Simulation summary

| Crystal | Space group | System | Theory | Result | expt. |
|---|---|---|---|---|---|
| ordered Hg₀.₈Cd₀.₂Se₀.₂Te₀.₈ | R3m | - | PBEsol | V/N 33.3 A^3/atom | - |
| Pt₃SSe₅ | Cm | As-on-Se substitution (As_Se) (site 5 of 5), 1 in 15 | LDA | electronic DOS in a window of about ±0.4 eV centered on the Fermi energy 0.246 states/eV per atom | - |
| ordered Ga₀.₅Al₁.₅S₃(010) surface | Cm | 3.6 Å film | PBEsol | ionization potential 5.60 eV | - |
| SbSeI | Pnma | - | PBE+D3(BJ) | ΔEf -0.48 eV per atom | formation enthalpy -77.31 kJ/mol (powder, 298 K, electromotive force) |